We ran DD-r2SCANH+SOC on Hf2SnS2Se4 (P3m1) (+1% uniaxial strain along [11-20]) and found that its calculated band gap is 1.10 eV. When Al2GaInSb4 (Amm2) is calculated with r2SCAN meta-GGA, the hole mass (harmonic mean over directions) is 0.130 m_e. Experimentally, unstrained YVO4 (I41/amd) has a highest zone-centre phonon of 891 cm⁻¹ (powder, FT-Raman). When yttrium orthovanadate (YVO4) (I41/amd) (shear strain of +3% between the [001] and [100] directions) is calculated with GGA-PBEsol (remark: without LO-TO splitting), the highest zone-center phonon frequency is 902 cm⁻¹. We ran r2SCAN meta-GGA on Ruddlesden-Popper Cd2Rb3Cl7 and found that its mean electron effective mass is 0.45 electron masses. When NiMgO2 (Pmmm) is calculated with GGA-PBEsol, the formation energy is -1.74 eV per atom. We ran HSE06 hybrid DFT on AgPS (Pnma) (at a pressure of 4.5 GPa) and found that its lattice constant a is 11.83 Å, its lattice constant b is 3.437 Å, its lattice constant c is 5.795 Å, its density is 4.819 g/cm³, its mean distance to the nearest neighbour is 2.163 Å and its shortest distance from Ag to its first shell of neighbours is 2.385 Å. When NiO2F2 (P-1) (+2.4% uniaxial deformation along [010], cell otherwise fixed) is calculated with r2SCAN+rVV10, the calculated smallest direct gap is 1.033 eV. We ran GW (G₀W₀@r2SCAN) on Ga2SeS (P2/m) and found that its calculated smallest direct gap is 2.649 eV.